crystal & symmetry & case & method & remark & result & lab value \\
\hline
CuNi3Sn2Sb & Cm, no. 8 & neutral missing copper atom (VCu), relative to the pure elements, supercell of 35 atoms & LDA & doubtful: it includes the strain energy of another functional's geometry & energy of formation 0.6 eV & - \\
LaAu2ZnGa & F222, no. 22 & - & MACE-MPA-0 (machine-learned potential) & - & bulk modulus K 80 GPa & - \\
CsLiTeCl6 & P312, no. 149 & - & r²SCAN & - & Voigt–Reuss–Hill shear modulus 5.09 GPa; polycrystalline Young's modulus (Hill) 13.66 GPa; C11 24.45 GPa; C12 10.80 GPa; C13 9.99 GPa; C33 20.73 GPa & - \\
niobium diarsenide & C2/m, no. 12 & chromium-on-niobium substitution (CrNb), doped with 16.7% chromium & r2SCAN+SOC & doubtful & net spin magnetic moment per cell 1.08 μB & - \\
NbNiSi(100) & P4/nmm, no. 129 & thickness t = 5.3 Å & r²SCAN & - & average nearest-neighbor distance ⟨d_NN⟩ 2.383 angstrom; slab thickness d between the centres of the outermost atoms 3.820 angstrom; smallest interatomic separation 2.237 angstrom & - \\
Cs2VCl4Br2 & I4/mmm, no. 139 & - & r²SCAN & - & electronic density of states near the Fermi level (within about 0.2 eV) 0.563 states/eV per atom; spin polarization P close to the Fermi level 100 %; largest local magnetic moment (spin contribution) 1.079 μB & - \\
YbIn & Pm-3m & - & PET-OMat-S (machine-learned potential) & - & V/N 26 Å³/atom & volume = 28.05 Å³/atom (diffraction) \\
LaPdGaAl2 & Imm2 & (010) surface, 8.7 Å film & PBEsol & - & electronic density of states near the Fermi level (within about 0.2 eV) 0.673 states/eV per atom & - \\
Ru2RhCoAl4 & R-3m, no. 166 & - & PBEsol & - & electronic density of states near the Fermi level (within about 0.4 eV) 0.552 states/eV per atom & - \\
Hf3PAs & Cmcm, no. 63 & - & HSE06 & - & V/N 19 Å³/atom & - \\
TaNb2CN2 & P3m1, no. 156 & oxygen-on-carbon substitution (OC) (site 1 of 2), substituted fraction x = 1/8 & SOGGA & doubtful: it includes the strain energy of another functional's geometry & substitutional energy -2.2 eV & - \\
LaCu4Al8 & Immm, no. 71 & neutral antisite lanthanum on the aluminum sublattice (LaAl) (site 2 of 4), relative to the pure elements, supercell of 26 atoms & r²SCAN & - & energy of formation 2.3 eV & - \\
Mg2GaGe(010) & P2_1/m, no. 11 & thickness t = 4.0 Å & r2SCAN+SOC & doubtful: the gap is so narrow that the bands may be crossed or inverted & theoretical E_gap 0.1 eV & - \\
Cs5KS6 & Amm2 & - & HSE06 & - & theoretical E_gap 2.6 eV & - \\
PbCdZn2Se4(100) & I-4, no. 82 & thickness t = 9.2 Å & vdW-DF2 & - & VBM depth below vacuum 5.9 eV & - \\
antipolar orthorhombic hafnia(010) & - & thickness t = 10.0 Å & PBEsol & - & EA 3.3 eV & HfO2 (phase not stated): electron affinity = 2.7 eV \\